First-principles data

| crystal | symmetry | system | observed | theory | volume per atom [Å³/atom] |
|---|---|---|---|---|---|
| BrCs3O | P6_3/mmc | - | - | r²SCAN+rVV10 | 36.0 |
| GaPtV6 | Pm-3 | - | - | r²SCAN+rVV10 | 13.5 |
| BaMg31P32Ru32 | Cm | no spin | - | r2SCAN meta-GGA | 14.8 |
| BePd2 | I4/mmm | - | - | DFT (PBEsol) | 12.1 |
| Bi3Ge6O18W | P1 | - | - | r2SCAN meta-GGA | 15.6 |
| Ba3Mo2O9 | R-3m | - | - | HSE06 hybrid DFT | 14.1 |
| PtSbTe | P2_13 | - | - | r2SCAN meta-GGA | 24.0 |
| Bi3O6Sc | R-3 | - | - | HSEsol | 15.6 |
| MnV2O4 | I41/amd | - | MnV2O4 (Fd-3m): volume = 11.04 Å³/atom (diffraction) | r2SCAN meta-GGA | 10.8 |
| AcOSn | P4/nmm | - | - | r2SCAN meta-GGA | 25.6 |
| Zr3O | R32 | - | Zr3O (R-3c): volume = 17.83 Å³/atom (diffraction) | r²SCAN+rVV10 | 17.8 |
| HfN3Sc2 | P-3m1 | - | - | DFT (PBEsol) | 11.2 |